InSe (R3m): calculated and measured properties

Electron mass: calculated: GLLB-SC 0.1 m_e; PBE+D3(BJ) 0.067 m_e | expt.: 0.141 m_e (in the basal plane); 0.138 m_e (gamma polytype, rhombohedral, in the basal plane, cyclotron mass measurement); 0.081 m_e (layered, along c, cyclotron resonance); 0.08 m_e (gamma-rhombohedral, along c, quoted measured value from earlier work)
Formation energy: calculated: PET-OMat-S+D3(BJ) (machine-learned potential) -0.49 eV/atom; PET-OMAD-S+D3(BJ) (machine-learned potential) -0.428 eV/atom; PET-MAD-S 1.6+D3(BJ) (machine-learned potential) -0.671 eV/atom; PBE+D3(BJ) -0.487 eV/atom; HSE06+D3 -0.596 eV/atom; PBE+D3 -0.58 eV/atom; SevenNet-l3i5+D3(BJ) (machine-learned potential) -0.487 eV/atom; r2SCAN+D3(BJ) -0.664 eV/atom; DFT (LDA) -0.496 eV/atom; optB88-vdW -0.527 eV/atom | expt.: -118 kJ/mol, or -0.611 eV per atom (formation enthalpy, at 298 K)
Electronic dielectric constant: calculated: r2SCAN, on the structure from HSE06+D3 7.61; HSE06+D3 7.32; r2SCAN with independent particles and HSE06's gap 7.79 | expt.: 7.4 (in the basal plane); 7 (layered, along c, reflectivity)
Lattice constant a: calculated: PBE+D3(BJ) 4.025 Å | expt.: 4.001 Å (γ, single crystal)